{"formula": "bcc Ta", "case": "-1% biaxial strain in the (001) plane", "measured": "unstrained Ta (Im-3m): plasma energy = 6.2 eV, plasma energy = 7.2 eV (295 K, Drude fit)", "xc": "r2SCAN", "density of states N(E) averaged over approximately E_F ± 0.2 eV [states/eV per atom]": 1.248, "average electron speed at the Fermi level [10⁵ m/s]": 6.216, "intraband plasma frequency ω_p (isotropic average) [eV]": 8.910, "Drude ħω_p (ab-plane component) [eV]": 8.990, "unscreened plasma frequency along c [eV]": 8.747, "directionally averaged resistivity–mean free path product [10⁻¹⁶ Ω m²]": 4.313}
{"formula": "phi-AgIn2", "measured": "volume = 22.17 Å³/atom (diffraction)", "xc": "r2SCAN", "atomic volume [Å^3/atom]": 22}
{"formula": "Ba2N", "sg": "R-3m", "case": "at 1 GPa", "measured": "Ba2N (R-3m) at ambient pressure: a = 4.029, c = 22.425 Å (293 K)", "xc": "r2SCAN", "a [Å]": 3.963, "unit-cell edge length c [Å]": 22.48, "calculated density [g/cc]": 4.703, "mean distance to the closest neighbouring atom [Å]": 2.730, "minimum distance from N to its nearest neighbors [Å]": 2.730, "maximum first-shell N–neighbour separation r_max [Å]": 2.730}
{"formula": "gamma-CuTi-type ZrAg", "measured": "a = 3.471, c = 6.603 Å (B11)", "xc": "PBEsol", "calculated density [g/cc]": 8.531, "mean distance to the closest neighbouring atom [Å]": 2.878, "a [Å]": 3.445, "unit-cell edge length c [Å]": 6.530, "mean bond length between the Zr site and its 12 nearest neighbours [Å]": 3.112}